Computed values

DFT-PBEsol gives MnN2O6 in #205 (+1% uniaxial strain along [111]) a cell volume per atom of 12.5 Å^3/atom. Measurements on unstrained MnN2O6 (Pa-3) find a volume of 11.85 Å³/atom (diffraction).

r2SCAN+D3(BJ) predicts that ZrS3 in #11 (+1% biaxial strain in the (001) plane) (remark: without LO-TO splitting) has a top zone-centre optical mode of 542 cm^-1. As measured, unstrained ZrS3 (P21/m) has a highest zone-centre phonon of 530 cm⁻¹ (Raman).

RPBE gives Ag2CuSn in Pmm2 a heat of formation of 0.06 eV per atom.

MACE-MPA-0+D3(BJ) (machine-learned potential) gives SbNbO4 in #52 a heat of formation of -2.26 eV per atom.